Task: estimate the LDA result for TiSiC₂ (P6₃mc, No. 186) (remark: without LO-TO splitting).
Answer: top zone-centre optical mode 802 1/cm

Q: What does LAK give for RuIr (R3̄m, No. 166)?
A: The average volume per atom is 14.3 Å³/atom.

Q: What does LDA give for 4H-SiC (P63mc) (-0.75% biaxial strain in the (0001) plane)?
A: The average volume per atom is 10.0 Å³/atom.
Experiment gives unstrained SiC (R3m) a volume of 10.36 Å³/atom (diffraction).

Task: estimate the Stillinger-Weber (force field) result for Cd2ZnSe3 (I-4m2) (-3% biaxial strain in the (001) plane).
Answer: strain energy E_s 15.40 meV atom⁻¹ and ⟨σ_∥⟩ (tension positive) -3.227 GPa

Q: What does GGA-PBEsol give for RuNiAl2 (P4/mmm) (+3.6% uniaxial strain along [001])?
A: The average volume per atom is 12.7 Å³/atom.

Q: What does MACE-MPA-0 (machine-learned potential) give for Al₃B₂P₂As₃ (R3m, No. 160)?
A: The Hill shear modulus is 36.51 GPa, the Hill Young's modulus E_H is 95.00 GPa, the C11 is 136.3 GPa, the C12 is 56.81 GPa, the C13 is 42.74 GPa and the C33 is 159.1 GPa.

Q: What does GFN1-xTB (tight binding) give for ZrSi4C5 (P3m1)?
A: The m_h* (harmonic average over directions) is 1.315 mₑ, the C11 is 335.5 GPa, the C12 is 110.9 GPa, the C13 is 80.27 GPa and the C33 is 335.3 GPa.

Q: What does SevenNet-l3i5+D3(BJ) (machine-learned potential) give for Al₃NP₂ (P3m1, No. 156) (+1.5% (0001) biaxial strain)?
A: The average volume per atom is 16.6 Å³/atom.

Q: What does GGA-PBEsol give for TiNiSi₂ (P4/mmm, No. 123)?
A: The DOS within ~0.2 eV of E_F is 0.483 states/eV per atom.

Q: What does GGA-PBEsol give for Ti₂MoNiSi₄ (Pm, No. 6) (sheared by +4.5% between the [010] and [001] axes)?
A: The computed energy band gap is 0.00 eV.

Task: estimate the GGA-PBEsol result for Sn₂C₃Si₃ (Pm, No. 6) (remark: doubtful: it includes the strain energy of another functional's geometry).
Answer: formation enthalpy 0.66 eV/atom

Q: What does GGA-PBEsol give for kappa-Al₂O₃ (+1% (001) biaxial strain)?
A: The average volume per atom is 9.2 Å³/atom.
As measured, unstrained Al2O3 (Pna21) has a volume of 9.03 Å³/atom (diffraction).

Task: estimate the HSE03 result for a 2D sheet of Bi₂SSeTe (in-plane strain: +1.5%, biaxial) (remark: doubtful).
Answer: ionization potential 6.31 eV

Task: estimate the GGA-PBEsol result for W₂Mo₃ (R3̄m, No. 166) (at 2.5 GPa).
Answer: DOS within ~0.2 eV of E_F 0.774 states/eV per atom

Task: estimate the HSEsol result for VFe₂Al (Fm3̄m, No. 225).
Answer: computed energy band gap 1.09 eV

Task: estimate the GGA-PBEsol result for TeSe5 (P1) (-3% uniaxial strain along [001], other dimensions held) (remark: doubtful).
Answer: static ε_r 44.9

Q: What does rev-vdW-DF2 give for ZnCl₂ (R3̄m, No. 166) (remark: without LO-TO splitting)?
A: The top zone-centre optical mode is 251 1/cm.

Task: estimate the GGA-PBEsol result for HfSnO₄ (P2₁, No. 4) (in the unit cell of HfTiO₄).
Answer: mean nearest-neighbor separation 2.017 Å and average of the 7 shortest interatomic distances from the Sn site 2.094 Å

Q: What does GW (G₀W₀@PBE) give for LaLuO₃ (P3m1, No. 156) (remark: doubtful)?
A: The computed energy band gap is 5.35 eV.
Experiment gives LaLuO3 (perovskite, Pnma) an optical gap of 5.6 eV.

Task: estimate the GGA-PBE result for TiWO5 (Pmm2) (on the lattice of SnWO5).
Answer: mean nearest-neighbor separation 1.878 Å and average of the 6 shortest interatomic distances from the Ti site 2.070 Å

Task: estimate the WC result for ZrMoN₂ (P3̄m1, No. 164).
Answer: DOS within ~0.2 eV of E_F 0.309 states/eV per atom

Q: What does GGA-PBEsol give for MoSeTe (P6̄m2, No. 187) (remark: doubtful)?
A: The m_h* (harmonic average over directions) is 0.955 mₑ.

Task: estimate the GGA-PBE result for CrNb3S6 (P6322) (spins ferromagnetic).
Answer: computed energy band gap 0.00 eV

Task: estimate the SevenNet-0 (machine-learned potential) result for LuTaO₄ (P2₁/c, No. 14).
Answer: bulk modulus K 78 GPa

Task: estimate the r²SCAN result for SrCaCu₂Se₄ (P4/mmm, No. 123).
Answer: DOS within ~0.2 eV of E_F 0.291 states/eV per atom

Q: What does GGA-PBEsol give for S (P3₁21, No. 152) (remark: doubtful)?
A: The polycrystalline Poisson's ratio ν (Hill average) is 0.255.
When S (amorphous, glassy) is measured, the Poisson's ratio is 0.379 (273 K).

Task: estimate the MACE-MPA-0 (machine-learned potential) result for rhombohedral AgBiSe₂ (R3̄m, No. 166) (uniaxial strain ∥ [112̄0]: +3.6%).
Answer: average volume per atom 25.6 Å³/atom
Experiment gives unstrained AgBiSe2 (R-3m) a volume of 24.77 Å³/atom (diffraction).

Task: estimate the PET-MAD-S 1.6 (machine-learned potential) result for K2AuAsCl6 (Fm-3m) (remark: without LO-TO splitting).
Answer: top zone-centre optical mode 293 1/cm

Q: What does PBE+D3(BJ) give for KCuH₃ (I4/mcm, No. 140) (+3% (001) biaxial strain)?
A: The strain energy E_s is 3.007 meV atom⁻¹ and the ⟨σ_∥⟩ (tension positive) is 1.361 GPa.

Task: estimate the WC result for Y₃TiO₆ (P6̄2m, No. 189).
Answer: average volume per atom 16.9 Å³/atom

Task: estimate the optB88-vdW result for BaSr₂Hf₃O₉ (P4/mmm, No. 123).
Answer: electron effective mass m* 0.46 mₑ

Q: What does GFN1-xTB (tight binding) give for BP (P63/mmc)?
A: The average volume per atom is 15.7 Å³/atom.
When BP (F-43m) is measured, the volume is 11.77 Å³/atom (diffraction).